At the r2SCAN+rVV10 level, Ag3BO3 (space group R-3c) shows a calculated least direct gap of 1.30 eV. According to DFT-PBE, orthorhombic CrVO4 has a calculated least direct gap of 1.41 eV. According to DFT-HSE06, WOCl3 (space group P42/mnm) has a calculated least direct gap of 1.00 eV. According to DFT-HSE06, calcium aluminum tantalum oxide (Ca2AlTaO6) (space group P21/c) has a calculated least direct gap of 5.97 eV. According to DFT-HSE06, potassium niobium selenide (KNbSe2) (space group P63/mmc) has a calculated least direct gap of 1.42 eV. At the DFT-HSE06 level, KSbO2 (space group C2/c) shows a calculated least direct gap of 2.92 eV. At the DFT-r2SCAN level, Ba2Ag2FeO2Se2 (space group I4/mmm) shows a calculated least direct gap of 1.33 eV. According to DFT-HSE06, AgPbSF (space group P4/nmm) has a calculated least direct gap of 2.64 eV. In the lab, Cs0.5Rb0.5SnI3 (alloy, Pnma) shows a band gap of 1.5 eV (film, photoluminescence peak). At the DFT-HSE06 level, cesium rubidium tin iodide (CsRbSn2I6) (space group Fm-3m) shows a calculated least direct gap of 0.48 eV. According to DFT-HSE06, lead oxide (PbO2) (space group Pnma) has a calculated least direct gap of 0.76 eV. Experimentally, RuSi (P213) has a band gap of 0.31 eV (activated resistivity). According to DFT-HSE06, FeSi-type RuSi (space group P213) has a calculated least direct gap of 0.87 eV. According to r2SCAN+U, Li2Fe3MoO6 (space group Cm) has a calculated least direct gap of 1.27 eV.